Simulation summary

## Ge2TeSe (space group R3m, no. 160)
PBEsol results
bulk elastic modulus: 47 GPa
expt.: Ge2TeSe (alloy, R3m): bulk modulus 43 GPa (synchrotron powder XRD in a diamond anvil cell)

## K3Na2Cl5 (space group Immm, no. 71)
PBEsol results
bulk elastic modulus: 21 GPa

## Al5P4As (space group R3m), neutral P vacancy (site 1 of 4), 30-atom cell
LDA results
remark: doubtful
total magnetic moment per cell: 0.333 μB
maximum spin magnetic moment on a single atom: 0.098 μB

## Ta3Te5S, ultrathin sheet
PBE results
remark: doubtful
work function φ: 4.39 eV